First-principles data

When Li2CdSiSe4 [I-42m] is calculated with HSEsol, the calculated smallest direct gap is 2.970 eV and the hole mass (harmonic mean over directions) is 1.149 m_e.
We ran PET-MAD-S 1.6 (machine-learned potential) on K2SBr6 [Fm-3m] and found that its longitudinal speed of sound in a polycrystal is 2.663 km/s, its transverse speed of sound in a polycrystal is 1.435 km/s and its elastic Debye temperature is 152.6 K.
We ran PET-OMat-S (machine-learned potential) on the Cr-Ag compound CrAg5 [Cmmm] and found that its shear modulus (Hill average) is 26.20 GPa, its Young's modulus (Hill average) is 70.79 GPa, its Poisson's ratio (Hill average) is 0.351, its longitudinal speed of sound in a polycrystal is 3.503 km/s, its transverse speed of sound in a polycrystal is 1.678 km/s and its elastic Debye temperature is 216.0 K.
We ran LDA on orthorhombic copper germanium selenide and found that its volume is 20.5 Å³/atom. In experiments on Cu2GeSe3 (Cc), the volume is 21.48 Å³/atom (293 K, diffraction).
When Mo2Si3C5 [R3m] is calculated with LDA, the volume is 11.0 Å³/atom.
When Mg2PbS3 [P-3m1] is calculated with HSE06, the calculated band gap is 1.82 eV.
When Hf2Zr2Al3 [P6/mmm] is calculated with PBEsol, the phonon-limited resistivity at 300 K is 28.1 μΩ cm.
We ran r²SCAN+D3(BJ) on K6F4BrCl [C2/m] (remark: doubtful) and found that its hole mass (harmonic mean over directions) is 1.694 m_e.